Relaxed structures from a DFT study of interstitial W in La2O3 (Ia-3)

They can include metastable forms and reference structures, such as a clean host or a free molecule. Learned potentials proposed many of the starting structures, and made any amorphous part.

A periodic cell (La64O96W, charge +2, atomic moments summing to 1.7 μB), relaxed in r2SCAN:
161
Lattice="-11.3787 -11.3787 0 -11.3787 0 -11.3787 0 -11.3787 -11.3787" pbc="T T T"
O -13.122 -12.908 -21.334
O -18.52 -18.196 -21.176
O -15.675 -15.322 -21.191
La -14.509 -17.272 -19.927
W -14.224 -14.224 -19.913
La -13.94 -11.177 -19.895
La -17.276 -14.271 -19.649
La -11.357 -8.517 -19.568
O -15.514 -12.808 -18.897
O -18.56 -15.964 -18.61
O -12.773 -13.129 -18.634
O -9.924 -10.251 -18.648
O -18.242 -21.162 -18.537
O -15.889 -18.672 -18.522
O -15.325 -15.539 -18.491
O -21.191 -18.545 -18.216
O -12.933 -9.898 -18.176
La -17.062 -17.086 -17.064
La -11.376 -11.387 -17.053
La -8.541 -8.87 -17.072
La -14.201 -19.615 -17.037
La -19.931 -14.564 -17.041
La -14.237 -13.967 -16.933
O -18.622 -18.508 -15.954
O -15.495 -9.931 -15.95
O -15.498 -21.287 -15.914
O -12.953 -15.645 -15.872
O -9.803 -12.847 -15.924
O -12.524 -18.666 -15.593
O -18.197 -15.496 -15.617
O -15.959 -12.938 -15.616
O -10.267 -9.823 -15.63
O -12.536 -7.254 -15.58
O -15.598 -18.217 -15.494
O -21.284 -15.911 -15.488
O -9.901 -15.919 -15.47
O -12.835 -12.555 -15.486
O -7.173 -10.201 -15.493
La -17.078 -19.907 -14.562
La -11.361 -14.239 -14.538
La -3.179 -11.353 -14.25
La -19.577 -17.063 -14.23
La -13.886 -17.087 -14.193
La -14.559 -11.37 -14.228
La -8.875 -11.368 -14.229
La -13.89 -5.699 -14.215
La -11.367 -19.913 -13.88
La -17.074 -14.216 -13.887
La -5.703 -14.204 -13.913
La -11.385 -8.526 -13.887
O -9.89 -18.243 -12.953
O -15.603 -15.902 -12.97
O -18.541 -12.534 -12.957
O -7.162 -12.527 -12.979
O -12.85 -10.203 -12.982
O -12.847 -21.603 -12.946
O -10.235 -12.947 -12.857
O -15.912 -9.812 -12.865
O -6.868 -7.265 -12.861
O -9.942 -6.797 -12.925
O -12.52 -15.495 -12.828
O -21.627 -12.949 -12.825
O -4.541 -9.778 -12.848
O -12.489 -4.13 -12.829
O -18.659 -15.597 -12.559
O -15.477 -12.84 -12.555
O -4.111 -12.801 -12.574
O -9.803 -9.894 -12.556
O -12.947 -18.536 -12.528
O -7.261 -15.598 -12.527
O -12.953 -7.14 -12.496
La -14.212 -3.102 -11.512
La -11.385 -22.736 -11.378
La -8.526 -19.575 -11.373
La -17.069 -17.053 -11.384
La -11.37 -17.072 -11.366
La -14.214 -14.55 -11.378
La -19.891 -13.884 -11.402
La -8.574 -13.89 -11.411
La -17.055 -11.389 -11.378
La -11.395 -11.375 -11.384
La -5.704 -11.365 -11.389
La -14.231 -8.889 -11.397
La -2.866 -8.829 -11.401
La -8.54 -8.194 -11.386
La -11.358 -5.693 -11.372
O -15.514 -7.172 -10.267
O -9.788 -15.605 -10.209
O -12.968 -12.837 -10.217
O -18.635 -9.901 -10.228
O -7.292 -9.908 -10.226
O -4.118 -7.133 -10.229
O -9.79 -4.221 -10.197
O -6.905 -12.97 -9.954
O -10.202 -18.667 -9.905
O -15.905 -15.481 -9.922
O -18.224 -12.966 -9.923
O -12.547 -9.79 -9.916
O -1.179 -9.775 -9.918
O -10.23 -7.261 -9.907
O -12.835 -15.912 -9.795
O -9.936 -12.528 -9.809
O -15.609 -10.219 -9.795
O -4.258 -10.161 -9.799
O -7.163 -6.836 -9.809
O -9.885 -1.106 -9.833
O -12.935 -4.262 -9.548
La -11.384 -14.221 -8.859
La -17.089 -8.553 -8.873
La -5.717 -8.498 -8.868
La -11.171 -2.799 -8.799
La -8.235 -11.362 -8.555
La -8.887 -17.085 -8.524
La -19.556 -11.364 -8.542
La -13.897 -11.385 -8.525
La -8.836 -5.712 -8.516
La -3.17 -5.685 -8.537
La -11.355 -8.573 -8.2
La -5.68 -2.852 -8.207
O -15.607 -12.539 -7.271
O -9.907 -10.236 -7.26
O -12.81 -6.909 -7.265
O -1.459 -6.851 -7.268
O -7.131 -4.545 -7.262
O -6.842 -9.811 -7.163
O -10.218 -15.482 -7.143
O -12.535 -12.967 -7.142
O -4.522 -7.281 -7.15
O -10.16 -4.1 -7.116
O -7.279 -12.849 -6.873
O -7.275 -1.465 -6.858
O -12.951 -9.935 -6.833
O -9.777 -7.164 -6.843
O -4.097 -4.234 -6.844
La -14.226 -13.896 -5.687
La -17.071 -11.378 -5.7
La -11.377 -11.392 -5.68
La -5.712 -11.378 -5.698
La -8.531 -8.878 -5.683
La -2.838 -8.181 -5.668
La -11.361 -5.705 -5.678
La -5.675 -5.695 -5.684
La -0.015 -5.676 -5.688
La -8.491 -3.178 -5.662
O -9.785 -12.85 -4.506
O -7.266 -7.177 -4.514
O -1.59 -4.227 -4.508
O -10.201 -9.801 -4.204
O -6.829 -4.12 -4.213
O -4.54 -1.572 -4.237
O -12.841 -12.542 -4.093
O -7.127 -10.273 -4.144
O -4.219 -6.866 -4.085
La -11.371 -14.227 -3.176
La -5.684 -8.543 -3.182
La -8.872 -11.383 -2.837
La -8.189 -5.699 -2.842
O -4.233 -4.512 -1.582
O -6.799 -7.243 -1.439
O -9.825 -9.936 -1.111
La -5.691 -5.679 -0.015

A periodic cell (La64O96W), relaxed in r2SCAN:
161
Lattice="-11.3787 -11.3787 0 -11.3787 0 -11.3787 0 -11.3787 -11.3787" pbc="T T T"
La -17.033 -17.047 -22.737
La -11.4 -11.398 -22.722
O -13.007 -12.915 -21.401
O -18.518 -18.208 -21.17
O -15.71 -15.439 -21.22
La -14.472 -17.166 -19.905
W -14.221 -14.224 -19.912
La -13.971 -11.283 -19.918
La -17.163 -14.219 -19.661
La -11.382 -8.538 -19.581
O -15.53 -12.736 -18.698
O -9.928 -10.24 -18.656
O -18.561 -15.951 -18.632
O -12.731 -13.01 -18.602
O -18.243 -21.162 -18.536
O -15.898 -18.672 -18.51
O -15.436 -15.534 -18.422
O -21.192 -18.538 -18.229
O -12.942 -9.885 -18.185
La -17.081 -22.75 -17.081
La -17.046 -17.049 -17.101
La -19.908 -14.554 -17.072
La -17.046 -11.414 -17.091
La -11.412 -11.4 -17.087
La -8.552 -8.862 -17.078
La -14.208 -19.601 -17.046
La -14.215 -13.973 -16.97
O -18.638 -18.505 -15.952
O -15.506 -21.284 -15.923
O -9.803 -12.849 -15.927
O -15.481 -9.929 -15.928
O -12.929 -15.658 -15.842
O -12.53 -18.681 -15.577
O -18.207 -15.48 -15.619
O -15.948 -12.942 -15.575
O -10.262 -9.81 -15.63
O -12.539 -7.253 -15.598
O -15.598 -18.208 -15.492
O -21.287 -15.907 -15.503
O -9.889 -15.917 -15.454
O -12.82 -12.548 -15.464
O -7.175 -10.199 -15.497
La -17.082 -19.892 -14.574
La -11.357 -14.239 -14.534
La -19.584 -17.057 -14.241
La -13.884 -17.091 -14.196
La -14.553 -11.38 -14.225
La -8.883 -11.365 -14.243
La -3.183 -11.352 -14.25
La -13.892 -5.685 -14.22
La -11.366 -19.933 -13.868
La -17.074 -14.217 -13.886
La -5.705 -14.206 -13.911
La -11.389 -8.516 -13.896
O -12.849 -21.616 -12.951
O -9.892 -18.244 -12.951
O -15.601 -15.905 -12.965
O -7.174 -12.528 -12.992
O -12.846 -10.203 -12.973
O -10.233 -12.941 -12.851
O -18.538 -12.537 -12.946
O -15.908 -9.812 -12.85
O -4.539 -9.767 -12.865
O -6.868 -7.261 -12.864
O -9.94 -6.805 -12.948
O -12.495 -4.125 -12.871
O -12.521 -15.491 -12.82
O -21.617 -12.965 -12.828
O -18.661 -15.599 -12.555
O -4.133 -12.789 -12.602
O -9.806 -9.893 -12.558
O -12.944 -18.54 -12.521
O -7.26 -15.597 -12.52
O -15.478 -12.843 -12.534
O -12.966 -7.139 -12.519
La -14.227 -3.096 -11.473
La -8.519 -19.581 -11.369
La -17.075 -17.054 -11.392
La -11.369 -17.074 -11.368
La -14.217 -14.554 -11.378
La -19.914 -13.893 -11.377
La -8.559 -13.884 -11.405
La -17.06 -11.386 -11.371
La -11.391 -11.365 -11.385
La -5.701 -11.366 -11.391
La -14.229 -8.871 -11.386
La -2.862 -8.845 -11.396
La -8.554 -8.183 -11.392
La -11.397 -5.656 -11.357
O -15.504 -7.184 -10.258
O -9.793 -15.602 -10.22
O -12.968 -12.837 -10.222
O -18.635 -9.907 -10.22
O -7.303 -9.893 -10.229
O -4.117 -7.131 -10.235
O -9.775 -4.247 -10.209
O -6.913 -12.934 -9.968
O -10.206 -18.663 -9.911
O -15.911 -15.479 -9.921
O -18.223 -12.968 -9.914
O -12.542 -9.792 -9.913
O -1.17 -9.776 -9.935
O -10.239 -7.266 -9.909
O -12.838 -15.911 -9.79
O -9.937 -12.523 -9.806
O -15.604 -10.223 -9.789
O -4.279 -10.155 -9.822
O -7.163 -6.834 -9.816
O -9.884 -1.119 -9.815
O -12.912 -4.336 -9.747
La -11.379 -14.217 -8.867
La -17.066 -8.532 -8.865
La -5.716 -8.508 -8.873
La -11.28 -2.852 -8.784
La -8.222 -11.363 -8.551
La -8.873 -17.075 -8.531
La -19.574 -11.371 -8.54
La -13.893 -11.38 -8.528
La -8.846 -5.711 -8.519
La -3.178 -5.689 -8.54
La -11.355 -8.561 -8.194
La -5.688 -2.85 -8.204
O -15.609 -12.536 -7.277
O -9.907 -10.237 -7.256
O -1.466 -6.845 -7.28
O -7.131 -4.545 -7.267
O -10.221 -15.478 -7.157
O -6.83 -9.806 -7.161
O -4.53 -7.275 -7.155
O -12.788 -6.914 -7.24
O -12.535 -12.967 -7.149
O -10.153 -4.139 -7.099
O -7.29 -12.823 -6.86
O -7.275 -1.466 -6.852
O -12.955 -9.937 -6.833
O -9.765 -7.179 -6.84
O -4.099 -4.23 -6.846
La -11.389 -17.057 -5.7
La -14.228 -13.889 -5.69
La -11.373 -11.389 -5.679
La -8.514 -8.89 -5.677
La -2.841 -8.194 -5.682
La -11.361 -5.706 -5.671
La -5.679 -5.699 -5.684
La -8.507 -3.184 -5.666
O -9.784 -12.846 -4.516
O -7.263 -7.175 -4.513
O -1.59 -4.222 -4.533
O -10.202 -9.806 -4.204
O -6.831 -4.123 -4.218
O -4.545 -1.573 -4.248
O -12.844 -12.537 -4.103
O -7.126 -10.265 -4.122
O -4.222 -6.862 -4.095
La -11.371 -14.226 -3.183
La -5.68 -8.549 -3.177
La -8.864 -11.388 -2.829
La -8.178 -5.702 -2.825
O -4.244 -4.52 -1.6
O -6.803 -7.258 -1.438
O -9.809 -9.941 -1.114

A periodic cell (La64O96W, charge +6), relaxed in r2SCAN:
161
Lattice="-11.3787 -11.3787 0 -11.3787 0 -11.3787 0 -11.3787 -11.3787" pbc="T T T"
O -18.515 -18.175 -21.214
O -13.507 -12.994 -21.217
O -15.529 -14.942 -21.143
W -14.223 -14.226 -19.911
La -11.335 -8.515 -19.554
O -15.455 -12.92 -19.195
O -12.918 -13.509 -18.68
O -18.508 -15.99 -18.631
O -14.939 -15.458 -18.606
O -9.934 -10.275 -18.612
O -18.239 -21.139 -18.548
O -15.85 -18.62 -18.549
O -21.18 -18.564 -18.222
O -12.942 -9.939 -18.148
La -8.525 -8.879 -17.069
La -14.192 -19.638 -17.015
La -17.122 -17.172 -17.003
La -19.935 -14.583 -17.023
La -11.316 -11.326 -16.965
La -14.256 -14.009 -16.679
O -15.527 -9.934 -15.962
O -15.5 -21.282 -15.918
O -18.627 -18.523 -15.944
O -9.806 -12.837 -15.901
O -12.983 -15.649 -15.824
O -12.53 -18.65 -15.609
O -18.174 -15.525 -15.623
O -15.991 -12.941 -15.627
O -10.258 -9.824 -15.612
O -12.536 -7.269 -15.573
O -15.612 -18.236 -15.492
O -21.266 -15.913 -15.489
O -9.922 -15.919 -15.486
O -12.861 -12.598 -15.516
O -7.17 -10.203 -15.491
La -17.082 -19.935 -14.533
La -11.328 -14.257 -14.5
La -3.162 -11.338 -14.29
La -19.572 -17.065 -14.213
La -13.909 -17.109 -14.153
La -8.845 -11.368 -14.201
La -14.583 -11.334 -14.202
La -13.866 -5.735 -14.243
La -11.37 -19.889 -13.912
La -17.096 -14.221 -13.862
La -5.743 -14.189 -13.949
La -11.381 -8.545 -13.879
O -12.838 -21.589 -12.952
O -9.9 -18.244 -12.957
O -15.613 -15.89 -12.979
O -18.562 -12.534 -12.957
O -7.147 -12.526 -12.961
O -12.859 -10.21 -12.996
O -10.231 -12.949 -12.854
O -15.915 -9.802 -12.872
O -6.868 -7.267 -12.858
O -9.924 -6.811 -12.933
O -12.522 -15.501 -12.823
O -21.653 -12.923 -12.823
O -4.543 -9.796 -12.836
O -12.459 -4.127 -12.819
O -15.491 -12.824 -12.569
O -4.087 -12.8 -12.622
O -9.801 -9.901 -12.555
O -12.949 -18.543 -12.526
O -18.686 -15.587 -12.548
O -7.263 -15.61 -12.547
O -12.924 -7.136 -12.482
La -8.546 -19.573 -11.379
La -11.38 -17.063 -11.358
La -17.064 -17.048 -11.376
La -14.214 -14.538 -11.37
La -19.893 -13.865 -11.423
La -8.603 -13.909 -11.421
La -17.067 -11.382 -11.376
La -11.401 -11.383 -11.373
La -5.707 -11.363 -11.395
La -14.226 -8.897 -11.405
La -2.881 -8.809 -11.43
La -8.514 -8.224 -11.391
La -11.278 -5.753 -11.431
O -15.506 -7.132 -10.299
O -9.775 -15.615 -10.199
O -12.969 -12.832 -10.211
O -18.648 -9.887 -10.224
O -7.274 -9.923 -10.232
O -4.125 -7.136 -10.233
O -9.829 -4.208 -10.159
O -6.934 -12.984 -9.959
O -10.209 -18.689 -9.899
O -15.902 -15.481 -9.926
O -18.259 -12.957 -9.933
O -12.558 -9.779 -9.923
O -1.222 -9.828 -9.897
O -10.213 -7.264 -9.921
O -12.83 -15.905 -9.788
O -9.935 -12.527 -9.812
O -15.625 -10.19 -9.801
O -4.272 -10.136 -9.774
O -7.167 -6.839 -9.81
O -9.938 -1.079 -9.816
O -12.991 -4.152 -9.248
La -17.114 -8.556 -8.893
La -5.734 -8.467 -8.85
La -11.385 -14.218 -8.846
La -10.991 -2.814 -8.747
La -8.261 -11.328 -8.569
La -14.437 -6.081 -8.563
La -8.895 -17.099 -8.529
La -19.552 -11.353 -8.536
La -13.909 -11.386 -8.523
La -2.63 -10.992 -8.503
La -8.811 -5.743 -8.501
La -3.158 -5.686 -8.54
La -6.078 -14.255 -8.318
La -11.339 -8.604 -8.219
La -5.682 -2.857 -8.22
O -15.615 -12.547 -7.278
O -9.906 -10.233 -7.259
O -12.797 -6.936 -7.292
O -1.445 -6.882 -7.264
O -7.134 -4.547 -7.257
O -10.188 -15.495 -7.133
O -12.543 -12.971 -7.139
O -6.86 -9.806 -7.148
O -4.513 -7.295 -7.144
O -10.135 -4.087 -7.109
O -7.242 -12.861 -6.91
O -4.099 -4.241 -6.853
O -7.29 -1.457 -6.869
O -12.946 -9.935 -6.831
O -9.798 -7.148 -6.839
La -14.231 -13.912 -5.694
La -17.066 -11.385 -5.712
La -11.384 -11.4 -5.69
La -8.559 -8.846 -5.68
La -2.844 -8.177 -5.661
La -11.361 -5.708 -5.671
La -5.671 -5.691 -5.695
La -0.002 -5.69 -5.69
La -5.793 -11.315 -5.637
La -8.465 -3.16 -5.649
O -9.761 -12.86 -4.518
O -7.271 -7.169 -4.514
O -1.577 -4.246 -4.497
O -10.206 -9.801 -4.21
O -6.838 -4.121 -4.216
O -4.545 -1.567 -4.245
O -12.835 -12.556 -4.085
O -7.147 -10.255 -4.136
O -4.211 -6.861 -4.07
La -11.353 -14.225 -3.205
La -5.691 -8.524 -3.186
La -8.876 -11.38 -2.856
La -8.224 -5.699 -2.868
O -4.21 -4.47 -1.552
O -6.814 -7.244 -1.456
O -9.825 -9.925 -1.124
La -2.815 -3.061 -0.388
La -11.327 -11.277 -0.064
La -5.755 -5.744 -0.102

A periodic cell (La64O96W, charge +1, atomic moments summing to 0.8 μB), relaxed in r2SCAN:
161
Lattice="-11.3787 -11.3787 0 -11.3787 0 -11.3787 0 -11.3787 -11.3787" pbc="T T T"
O -13.093 -12.916 -21.377
O -18.518 -18.197 -21.177
O -15.687 -15.353 -21.22
La -14.494 -17.205 -19.93
W -14.222 -14.224 -19.912
La -13.953 -11.243 -19.895
La -17.204 -14.244 -19.639
La -11.367 -8.531 -19.578
O -15.531 -12.76 -18.784
O -18.548 -15.961 -18.615
O -12.759 -13.094 -18.603
O -9.928 -10.249 -18.649
O -18.246 -21.162 -18.538
O -15.898 -18.67 -18.52
O -15.351 -15.533 -18.447
O -21.188 -18.541 -18.225
O -12.928 -9.899 -18.177
La -17.05 -17.073 -17.079
La -19.916 -14.557 -17.056
La -11.392 -11.397 -17.063
La -8.548 -8.868 -17.077
La -14.208 -19.6 -17.048
La -14.243 -13.954 -16.931
O -18.628 -18.507 -15.954
O -15.501 -21.284 -15.92
O -12.945 -15.646 -15.862
O -9.804 -12.851 -15.925
O -15.489 -9.928 -15.939
O -12.527 -18.673 -15.585
O -18.198 -15.487 -15.618
O -15.959 -12.928 -15.588
O -10.266 -9.819 -15.629
O -12.536 -7.257 -15.594
O -15.597 -18.212 -15.491
O -21.284 -15.91 -15.499
O -9.896 -15.919 -15.462
O -12.832 -12.549 -15.467
O -7.173 -10.199 -15.496
La -17.078 -19.898 -14.568
La -11.36 -14.239 -14.535
La -3.183 -11.356 -14.25
La -19.579 -17.059 -14.237
La -13.886 -17.087 -14.196
La -14.558 -11.365 -14.219
La -8.88 -11.368 -14.24
La -13.888 -5.701 -14.226
La -11.369 -19.927 -13.874
La -17.078 -14.216 -13.883
La -5.703 -14.204 -13.916
La -11.387 -8.519 -13.889
O -12.852 -21.611 -12.951
O -9.893 -18.246 -12.954
O -15.602 -15.902 -12.968
O -7.167 -12.526 -12.986
O -12.849 -10.199 -12.973
O -10.23 -12.946 -12.852
O -18.542 -12.534 -12.95
O -15.911 -9.807 -12.854
O -4.541 -9.774 -12.857
O -6.869 -7.263 -12.863
O -9.939 -6.801 -12.937
O -12.484 -4.139 -12.857
O -12.522 -15.493 -12.825
O -21.626 -12.959 -12.829
O -18.661 -15.596 -12.557
O -4.117 -12.802 -12.584
O -9.804 -9.894 -12.559
O -12.947 -18.539 -12.524
O -7.259 -15.594 -12.527
O -15.48 -12.839 -12.54
O -12.959 -7.139 -12.507
La -14.203 -3.118 -11.514
La -8.522 -19.576 -11.371
La -17.072 -17.054 -11.389
La -11.369 -17.072 -11.367
La -5.675 -17.047 -11.382
La -14.216 -14.553 -11.377
La -19.908 -13.888 -11.39
La -8.56 -13.887 -11.404
La -17.062 -11.384 -11.373
La -11.393 -11.369 -11.384
La -5.704 -11.365 -11.393
La -0.02 -11.377 -11.366
La -14.23 -8.875 -11.389
La -2.863 -8.843 -11.394
La -8.549 -8.188 -11.39
La -11.374 -5.677 -11.358
O -15.518 -7.169 -10.269
O -9.789 -15.604 -10.217
O -12.967 -12.837 -10.22
O -18.639 -9.903 -10.222
O -7.294 -9.9 -10.232
O -4.118 -7.136 -10.234
O -9.777 -4.237 -10.206
O -6.894 -12.951 -9.957
O -10.201 -18.662 -9.909
O -15.909 -15.481 -9.922
O -18.229 -12.966 -9.917
O -12.545 -9.791 -9.914
O -1.171 -9.779 -9.926
O -10.235 -7.266 -9.906
O -12.836 -15.911 -9.792
O -9.932 -12.525 -9.81
O -15.608 -10.218 -9.791
O -4.268 -10.173 -9.808
O -7.162 -6.836 -9.812
O -9.898 -1.11 -9.828
O -12.914 -4.31 -9.661
La -11.378 -14.218 -8.866
La -17.08 -8.538 -8.87
La -5.711 -8.507 -8.873
La -11.242 -2.826 -8.803
La -8.224 -11.365 -8.555
La -8.874 -17.078 -8.529
La -19.571 -11.368 -8.541
La -13.896 -11.382 -8.528
La -8.845 -5.711 -8.517
La -3.175 -5.689 -8.539
La -11.361 -8.564 -8.197
La -5.687 -2.853 -8.205
O -15.609 -12.539 -7.277
O -9.907 -10.235 -7.26
O -12.8 -6.896 -7.256
O -1.462 -6.852 -7.277
O -7.135 -4.546 -7.265
O -10.214 -15.48 -7.153
O -6.835 -9.807 -7.164
O -4.526 -7.279 -7.154
O -12.535 -12.968 -7.147
O -10.171 -4.123 -7.111
O -7.29 -12.832 -6.862
O -7.277 -1.465 -6.856
O -12.954 -9.932 -6.832
O -9.773 -7.173 -6.838
O -4.099 -4.233 -6.847
La -11.389 -17.056 -5.7
La -14.228 -13.894 -5.69
La -17.076 -11.374 -5.704
La -11.376 -11.391 -5.682
La -5.692 -11.392 -5.711
La -8.519 -8.884 -5.682
La -2.84 -8.193 -5.679
La -11.359 -5.709 -5.67
La -5.678 -5.698 -5.687
La -8.505 -3.182 -5.671
O -9.786 -12.848 -4.513
O -7.265 -7.174 -4.512
O -1.588 -4.226 -4.525
O -10.201 -9.804 -4.206
O -6.834 -4.12 -4.219
O -4.543 -1.572 -4.244
O -12.844 -12.54 -4.1
O -7.128 -10.266 -4.133
O -4.219 -6.866 -4.096
La -11.368 -14.226 -3.186
La -5.682 -8.544 -3.18
La -8.869 -11.386 -2.834
La -8.184 -5.698 -2.832
O -4.235 -4.518 -1.601
O -6.801 -7.246 -1.439
O -9.82 -9.94 -1.112

A periodic cell (La64O96W, charge +3, atomic moments summing to 2.6 μB), relaxed in r2SCAN:
161
Lattice="-11.3787 -11.3787 0 -11.3787 0 -11.3787 0 -11.3787 -11.3787" pbc="T T T"
O -13.22 -12.943 -21.309
O -18.517 -18.185 -21.192
O -15.619 -15.227 -21.193
W -14.221 -14.225 -19.911
La -13.959 -11.149 -19.882
La -17.297 -14.253 -19.649
La -11.352 -8.522 -19.567
O -15.503 -12.827 -18.908
O -18.532 -15.966 -18.621
O -12.823 -13.222 -18.631
O -9.928 -10.261 -18.636
O -18.243 -21.156 -18.543
O -15.88 -18.651 -18.533
O -15.223 -15.506 -18.513
O -21.182 -18.548 -18.224
O -12.93 -9.914 -18.169
La -8.537 -8.871 -17.073
La -14.2 -19.615 -17.036
La -17.071 -17.104 -17.048
La -19.923 -14.569 -17.042
La -11.358 -11.376 -17.032
La -14.252 -13.957 -16.835
O -18.617 -18.507 -15.957
O -15.499 -21.283 -15.918
O -12.968 -15.634 -15.853
O -9.805 -12.845 -15.916
O -15.502 -9.929 -15.95
O -12.527 -18.658 -15.599
O -18.186 -15.5 -15.617
O -15.967 -12.931 -15.601
O -10.268 -9.83 -15.628
O -12.535 -7.263 -15.586
O -15.602 -18.22 -15.494
O -21.276 -15.912 -15.494
O -9.91 -15.92 -15.478
O -12.844 -12.566 -15.484
O -7.172 -10.199 -15.494
La -17.077 -19.913 -14.554
La -11.346 -14.246 -14.521
La -3.174 -11.35 -14.262
La -19.575 -17.063 -14.227
La -13.893 -17.091 -14.183
La -14.568 -11.354 -14.211
La -8.864 -11.37 -14.222
La -13.877 -5.715 -14.234
La -11.371 -19.908 -13.891
La -17.08 -14.218 -13.872
La -5.716 -14.199 -13.927
La -11.383 -8.531 -13.886
O -9.895 -18.245 -12.954
O -15.605 -15.899 -12.969
O -18.549 -12.535 -12.954
O -7.154 -12.525 -12.972
O -12.853 -10.202 -12.98
O -12.844 -21.602 -12.949
O -10.228 -12.948 -12.852
O -15.911 -9.805 -12.861
O -6.868 -7.264 -12.861
O -9.938 -6.8 -12.927
O -12.522 -15.495 -12.825
O -21.639 -12.945 -12.827
O -4.541 -9.786 -12.845
O -12.479 -4.136 -12.842
O -18.668 -15.593 -12.555
O -4.097 -12.81 -12.592
O -9.802 -9.896 -12.558
O -12.949 -18.539 -12.526
O -7.259 -15.602 -12.535
O -15.482 -12.832 -12.548
O -12.946 -7.14 -12.496
La -14.193 -3.108 -11.608
La -11.373 -22.716 -11.396
La -8.531 -19.574 -11.375
La -17.067 -17.052 -11.381
La -11.374 -17.067 -11.364
La -14.214 -14.547 -11.374
La -19.9 -13.879 -11.404
La -8.572 -13.894 -11.407
La -17.062 -11.385 -11.373
La -11.394 -11.375 -11.379
La -5.698 -11.369 -11.388
La -14.228 -8.885 -11.391
La -2.869 -8.831 -11.406
La -8.533 -8.203 -11.388
La -11.343 -5.709 -11.381
O -15.516 -7.157 -10.277
O -9.784 -15.607 -10.211
O -12.967 -12.835 -10.216
O -18.643 -9.897 -10.222
O -7.283 -9.913 -10.232
O -4.121 -7.138 -10.232
O -9.795 -4.224 -10.191
O -10.202 -18.67 -9.905
O -15.905 -15.481 -9.921
O -18.238 -12.964 -9.924
O -6.902 -12.97 -9.947
O -12.548 -9.788 -9.916
O -1.188 -9.795 -9.91
O -10.227 -7.263 -9.912
O -12.834 -15.909 -9.79
O -9.931 -12.526 -9.81
O -15.615 -10.209 -9.793
O -4.258 -10.166 -9.786
O -7.163 -6.84 -9.809
O -9.912 -1.102 -9.826
O -12.941 -4.243 -9.536
La -11.38 -14.218 -8.859
La -17.093 -8.546 -8.879
La -5.718 -8.496 -8.864
La -11.146 -2.817 -8.799
La -8.237 -11.352 -8.558
La -14.488 -5.922 -8.563
La -8.883 -17.081 -8.53
La -19.561 -11.366 -8.539
La -13.899 -11.383 -8.525
La -8.831 -5.722 -8.511
La -3.168 -5.689 -8.539
La -11.354 -8.574 -8.204
La -5.684 -2.853 -8.21
O -15.61 -12.541 -7.276
O -9.907 -10.231 -7.26
O -12.811 -6.904 -7.279
O -1.453 -6.862 -7.273
O -7.135 -4.545 -7.262
O -6.844 -9.809 -7.156
O -4.52 -7.285 -7.151
O -10.205 -15.484 -7.144
O -12.537 -12.968 -7.144
O -10.162 -4.1 -7.123
O -7.272 -12.847 -6.878
O -7.279 -1.462 -6.859
O -12.95 -9.931 -6.833
O -9.787 -7.158 -6.837
O -4.098 -4.235 -6.849
La -11.386 -17.06 -5.696
La -14.227 -13.899 -5.691
La -17.07 -11.379 -5.705
La -11.379 -11.393 -5.685
La -5.73 -11.361 -5.685
La -8.537 -8.867 -5.682
La -2.84 -8.185 -5.675
La -11.37 -5.698 -5.68
La -5.674 -5.695 -5.692
La -8.492 -3.174 -5.666
O -9.777 -12.854 -4.513
O -7.266 -7.172 -4.512
O -1.584 -4.234 -4.516
O -10.201 -9.802 -4.207
O -6.836 -4.12 -4.219
O -4.542 -1.569 -4.242
O -12.839 -12.546 -4.094
O -7.132 -10.268 -4.141
O -4.215 -6.866 -4.087
La -11.364 -14.228 -3.193
La -5.686 -8.537 -3.183
La -8.872 -11.383 -2.842
La -8.202 -5.697 -2.849
O -4.221 -4.501 -1.584
O -6.8 -7.238 -1.442
O -9.829 -9.937 -1.111
La -5.707 -5.694 -0.041
